Compound & Symmetry & Functional & Remark & Volume [Å³/atom] & measured \\
\hline
vanadium tungsten aluminum carbide (V₃WAl₂C₂) & P3m1, trigonal & DFT (r2SCAN) & - & 12.2 & - \\
Pd4Au3Al & I4/mmm & DFT (r2SCAN) & - & 15.7 & - \\
Sb₂Si₂O₇ & C2/m, monoclinic & DFT (PBEsol) & doubtful: it relaxed to a cell whose proportions differ from the given one's by over 8% & 13.1 & - \\
RuNiCu4 & P4/mmm & DFT (PBEsol) & - & 11.5 & - \\
GeO₂ & C2/c, monoclinic & DFT (PBEsol) & - & 13.2 & GeO2 (P42/mnm): volume 9.21 Å³/atom (diffraction) \\
magnesium beryllium telluride (MgBe₂Te₃) & Cc, monoclinic & PET-OMat-S+D3(BJ) (machine-learned potential) & - & 25.1 & - \\
intermetallic Co₃Ga₄ & R-3m, rhombohedral & r²SCAN+rVV10 & - & 12.6 & - \\
palladium platinum antimonide (PdPt₂Sb₂) & R-3m, rhombohedral & MACE-MPA-0 (machine-learned potential) & - & 20.3 & - \\
ordered Mg₀.₂Zn₀.₈O & Immm, orthorhombic & hybrid DFT (HSE06) & - & 9.7 & - \\
TiPtPd2 & P4/mmm & HISS & - & 14.6 & - \\
yttrium selenide (Y₂Se₃) & R-3c, rhombohedral & DFT (r2SCAN) & - & 28.9 & - \\
strontium calcium oxide (SrCa₅O₆) & C2/m, monoclinic & rigid-ion Morse (force field) & - & 14.1 & - \\
B1 YN & - & DFT (PBEsol) & - & 14.2 & volume 14.65 Å³/atom (diffraction) \\
HgRbSbSe₃ & P2₁/c, monoclinic & PET-OMAD-S (machine-learned potential) & - & 30.5 & volume 30.79 Å³/atom (diffraction) \\
titanium selenide (TiSe₂) & Fd-3m, cubic & vdW-DF3-opt2 & - & 21.7 & TiSe2 (P-3m1): volume 21.80 Å³/atom (diffraction) \\
intermetallic Ru₂ZnAl₃ & P4/mmm, tetragonal & DFT (PBEsol) & - & 13.6 & - \\
intermetallic LiMg₃W₂Pd₁₈ & I4mm, tetragonal & DFT (PBEsol) & - & 14.7 & - \\
AgTeSe₄ & P2/c, monoclinic & DFT (PBEsol) & - & 26.4 & - \\
ordered RhIn₀.₂Al₀.₈ & P4/mmm, tetragonal & DFT (PBEsol) & - & 13.8 & - \\
Al₄GaAs₄Sb & Cm, monoclinic & LAK & - & 25.0 & - \\
intermetallic FeCoNi₃ & I4mm, tetragonal & DFT (r2SCAN) & - & 10.8 & - \\
titanium indium bismuth nitride (Ti₄InBiN₂) & P-6m2, hexagonal & DFT (PBEsol) & - & 14.7 & - \\
intermetallic LaYCu₂ & Fm-3m, cubic & PET-OMat-S (machine-learned potential) & - & 22.7 & - \\
Ca2Ti2SO5 & Fmm2 & DFT (r2SCAN) & - & 14.0 & - \\
intermetallic CaTi₂Ga₄ & I4/mmm, tetragonal & DFT-LDA & - & 16.6 & - \\
Ca2Ni2GaC & Immm & MACE-MPA-0 (machine-learned potential) & - & 18.3 & - \\
Ca2Cu3Zn & P63/mmc & DFT (PBEsol) & - & 17.2 & - \\
intermetallic ZrCoZn & P-62m, hexagonal & MACE-MPA-0 (machine-learned potential) & - & 15.6 & - \\
yttrium oxide (YO) & R-3m, rhombohedral & DFT (PBEsol) & - & 17.6 & - \\
Rb4AlIn3Bi4H4 & P3m1 & DFT (r2SCAN) & - & 30.4 & - \\
lanthanum palladium germanide (La₃PdGe₃) & Imm2, orthorhombic & DFT (PBEsol) & - & 24.6 & - \\
intermetallic In₂ScAg₂Pd & I4/mmm, tetragonal & DFT (PBEsol) & - & 18.7 & - \\